Simulation summary

[HSE06@PBE] ordered Cd0.5Mg0.5S (space group R3m): calculated bandgap energy = 2.8 eV
[HSE06@PBE] SnSe, nanosheet, +0.75% biaxial strain in its plane: electron affinity (EA) = 3.3 eV
[PBEsol] SrPbZr2O6 (space group I-42m), -3% biaxial strain in the (001) plane: E(ε) − E(0) = 22.54 meV/atom, mean in-plane normal stress in the tension-positive convention = -9.014 GPa
[PBE] AlNi4Y (space group P-6m2): electronic density of states near the Fermi level (within about 0.2 eV) = 0.693 states/eV per atom
[PBEsol] SrScB4C4 (space group P4/m), -3% uniaxial strain along [110]: mean atomic volume = 10 Å3/atom
[PBEsol] anatase-type ZrO2 (space group I41/amd), -3% biaxial strain in the (110) plane, other dimensions held: me* = 0.56 mₑ
[PBE] Ga3AlO6 (space group Cm), -0.75% uniaxial strain along [001]: E(ε) − E(0) = 0.460 meV/atom, tension-positive uniaxial stress = -1.728 GPa
[PBEsol] FeTaO2Se2 (space group P2/m), -0.75% uniaxial strain along [001]: mean atomic volume = 16 Å3/atom
[r2SCAN] As2Sb2SeTe5 (space group Pm), -0.5% biaxial strain in the (001) plane (remark: doubtful: the k-points may have missed a band edge, or a crossing of bands): calculated lowest direct band-gap energy E_dir = 0.260 eV
[r2SCAN] ordered Ga0.75In0.25N (space group Cm): mean In-site bond distance (CN = 4) = 2.108 Å
[WC] Ni2CoSi6 (space group P-3m1): electronic density of states near the Fermi level (within about 0.2 eV) = 0.192 states/eV per atom
[HSE06@PBE] ordered Mg0.5Zn0.5O (space group P3m1), -3% biaxial strain in the (0001) plane: calculated lowest direct band-gap energy E_dir = 3.601 eV; vs measured: Mg0.5Zn0.5O (alloy, P63mc): band gap = 4.5 eV (film)
[MACE-MPA-0 (machine-learned potential)] alpha-NaFeO2-type BiKS2: mean atomic volume = 28 Å3/atom; vs measured: volume = 27.18 Å³/atom (293 K, diffraction)
[PBE] ordered CdS0.75Se0.25 (space group R3m): mean atomic volume = 27 Å3/atom
[PBE] Cs2SnPbI6 (space group P4/m): density ρ = 4.505 g/cc, average nearest-neighbour interatomic distance = 3.351 Å, a-axis lattice constant = 8.792 Å, c-axis length = 6.452 Å, mean Pb-site bond distance (CN = 6) = 3.227 Å
[PBEsol] alpha-Si3N4 (space group P31c): me* = 0.70 mₑ; vs measured: Si3N4 (amorphous): electron mass = 0.5 m_e (film, approximate value)
[SevenNet-l3i5 (machine-learned potential)] TaScBa2O6 (space group P4/mmm): VRH shear modulus G = 87.91 GPa, polycrystalline Young's modulus (Hill) = 218.3 GPa, elastic tensor component C11 = 288.9 GPa, elastic tensor component C12 = 86.75 GPa, elastic tensor component C13 = 76.68 GPa, elastic tensor component C33 = 219.9 GPa
[PBEsol] epsilon-FeSi (space group P213), +0.5% biaxial strain in the (111) plane (remark: doubtful: the gap is so narrow that the bands may be crossed or inverted): calculated bandgap energy = 0.1 eV; vs measured: unstrained FeSi (B20 cubic chiral, P213): band gap = 0.06 eV (single crystal, electrical resistivity)
[SevenNet-0 (machine-learned potential)] In6NP5 (space group C222): E_form = -0.1 eV per atom
[PBEsol] vacancy-ordered double perovskite Rb2SnCl6 (space group Fm-3m), +3% uniaxial strain along [110], other dimensions held: average nearest-neighbour interatomic distance = 2.698 Å, shortest Cl–X distance (X in the first shell) = 2.445 Å, distance from Cl to its farthest first-shell neighbor = 2.450 Å
[PBEsol] Sn3GeSi2N8 (space group Pm), -3.6% biaxial strain in the (001) plane: mean atomic volume = 13 Å3/atom
[PET-OMAD-S (machine-learned potential)] Al2Zr5C3 (space group R-3m), -1.6% uniaxial strain along [0001]: E(ε) − E(0) = 2.147 meV/atom, tension-positive uniaxial stress = -2.876 GPa
[PBE] MnCrSi2 (space group P21), +2% uniaxial strain along [010]: mean atomic volume = 12 Å3/atom
[RPBE] Al2GaPAs2 (space group P3m1), -2.4% biaxial strain in the (0001) plane: calculated lowest direct band-gap energy E_dir = 1.677 eV
[PBE0@PBE] NbTaLi2O6 (space group C2), -1% uniaxial strain along [010]: calculated lowest direct band-gap energy E_dir = 6.507 eV
[LDA] GeSc2Se2Te2 (space group Imm2), -2% biaxial strain in the (001) plane: E(ε) − E(0) = 12.34 meV/atom, mean in-plane normal stress in the tension-positive convention = -3.978 GPa
[LDA] HfTiCN (space group R3m), +1% uniaxial strain along [11-20]: calculated bandgap energy = 0.0 eV
[AM05] InTi (space group Pm-3m) (remark: doubtful): total magnetic moment per atom = 0.0 μ_B/atom
[SCAN] AlB2-type HfB2 (space group P6/mmm): mean atomic volume = 10 Å3/atom; vs measured: volume = 9.90 Å³/atom (diffraction)
[PBEsol] TaNaS3 (space group R3c): me* = 0.53 mₑ
[PBEsol] zinc blende AlP, +1% biaxial strain in the (110) plane: density ρ = 2.319 g/cc, average nearest-neighbour interatomic distance = 2.375 Å, shortest P–X distance (X in the first shell) = 2.375 Å, distance from P to its farthest first-shell neighbor = 2.385 Å, strain component in the direction normal to (110) = -0.633 %; vs measured: unstrained AlP (zincblende, F-43m): density = 2.401 g/cm³
[PET-OMat-S (machine-learned potential)] Ni4PtCoFe2 (space group Pmmm): VRH shear modulus G = 95.43 GPa, polycrystalline Young's modulus (Hill) = 243.4 GPa, ν (Hill average) = 0.275, polycrystalline P-wave velocity = 5.378 km/s, polycrystalline transverse sound velocity = 2.995 km/s, Debye characteristic temperature from elastic data = 437.2 K